First-principles data

According to r2SCAN+U, InMoO3 (space group R3c) (remark: the magnetic order is undecided) has a net magnetic moment μ of 0.60 Bohr magnetons per atom.

At the DFT-r2SCAN level, tetragonal Sc3FeRu4 (space group P4/mmm) shows a largest local moment of 3.25 Bohr magnetons, a J_s of 0.00 T, an absolute value of the spin polarization at E_F of 0.00 % and an energetic preference for ferromagnetism over the lowest-lying alternative ordering of -58 meV per magnetic atom.

At the DFT-r2SCAN level, rhombohedral Nb2Fe3Co (space group R-3m) shows a largest local moment of 2.63 Bohr magnetons, a J_s of 1.34 T, an absolute value of the spin polarization at E_F of 19 % and an energetic preference for ferromagnetism over the lowest-lying alternative ordering of 9 meV per magnetic atom.

At the r2SCAN+DMFT at 600 K with a fixed double counting, paramagnetic level, cubic Ti7Mn8Al (space group Pm-3m) (double counting: fixed, bands: r2scan, kelvin: 600) shows an energy gap from paramagnetic DMFT of 0.0 eV, a largest long-time local moment (z component, paramagnetic DMFT) of 0.69 Bohr magnetons and a largest unscreened (instantaneous) local moment along one axis within DMFT of 2.01 Bohr magnetons.

At the r2SCAN+D4 level, monoclinic Zr2Pt2GeSi (space group P21/m) shows a net magnetic moment μ of 0.00 Bohr magnetons per atom.

Experiment gives TaFe2 (P63/mmc) a band gap of 0 eV (metallic, no gap). According to PBEsol+DMFT at 600 K with a fixed double counting, paramagnetic, hexagonal Laves phase TaFe2 has an energy gap from paramagnetic DMFT of 0.0 eV, an effective mass enhancement from dynamical mean-field theory of 1.77, a linear specific-heat coefficient γ (DMFT, per f.u.) of 16.8 mJ/(mol K²), a largest unscreened (instantaneous) local moment along one axis within DMFT of 1.96 Bohr magnetons and a largest long-time local moment (z component, paramagnetic DMFT) of 0.71 Bohr magnetons.

According to DFT-r2SCAN, trigonal Rb2SrBeH6 (space group P3) has a theoretical density of 2.65 g cm⁻³, an energy above the convex hull of competing phases of 81 meV/atom and a cohesion energy of 2.49 eV per atom.

At the r2SCAN+rVV10 level, monoclinic YMg2O2(PO4) (space group C2) shows a theoretical density of 3.78 g cm⁻³, an energy above the convex hull of competing phases of 105 meV/atom and a cohesion energy of 5.98 eV per atom.

According to DFT-r2SCAN, tetragonal YTaN (space group P4/nmm) has a theoretical density of 9.91 g cm⁻³, an energy above the convex hull of competing phases of 27 meV/atom, a cohesion energy of 6.90 eV per atom and a N(E_F) of 0.51 per eV per atom.

According to DFT-PBEsol, tetragonal Na2Cd2OTe2 (space group I4/mmm) has a bulk modulus B_0 of 42 GPa.

According to DFT-r2SCAN, Sn2GeSi (space group I-42d) has an E_f of 0.09 eV per atom.

According to DFT-r2SCAN, rhombohedral CaBe4SiP2 (space group R-3m) has a volume of 14.6 Å³/atom.

According to r2SCAN+U, triclinic Ti3SiO6 (space group P-1) has an E_f of -3.05 eV per atom.

According to DFT-r2SCAN, triclinic Ga2RuO5 (space group P-1) has a theoretical density of 6.01 g cm⁻³ and a cohesion energy of 4.93 eV per atom.

At the DFT-HSE06 level, PbZn2O4 (space group Imma) shows a computed minimum direct band gap of 1.68 eV and a computed band-gap energy (incl. SOC) of 1.70 eV.

According to r2SCAN+U+rVV10, Ba4YZnRuMoO12 (space group Pmmn) has an E_f of -2.71 eV per atom.

At the DFT-r2SCAN level, CaLa2IrO6 (space group R-3) shows an E_f of -2.77 eV per atom.

According to r2SCAN+U, monoclinic MnFe6In3GaTiO18 (space group Pc) (remark: the magnetic order is undecided) has a net magnetic moment μ of 0.00 Bohr magnetons per atom.

At the HSE06+D3 level, orthorhombic NdTiTe3 (space group Cmcm) (remark: 4f levels left out) shows a computed minimum direct band gap of 0.60 eV.

At the HSE06, on r2SCAN+rVV10's cells level, KTaO2 (space group P63/mmc) shows a ΔE_g (HSE06) at 1% in-plane tensile strain of -282 meV.

According to DFT-r2SCAN, monoclinic SrPtAs2O5 (space group Cm) has a theoretical density of 5.84 g cm⁻³, an energy above the convex hull of competing phases of 76 meV/atom and a cohesion energy of 4.73 eV per atom.

According to DFT-HSE06, Mn2VI6 (space group Pnnm) has a net magnetic moment μ of 0.00 Bohr magnetons per atom.

At the DFT-r2SCAN level, triclinic YHfGe2N5 (space group P-1) shows a volume of 12.9 Å³/atom.

At the r2SCAN, with a core hole level, cubic Li2CdGe (space group F-43m) (element: Li) shows a site-averaged lithium 1s XPS binding energy calculated with a core hole of 56.07 eV and a range of Li 1s core-level binding energies across sites of 0.30 eV.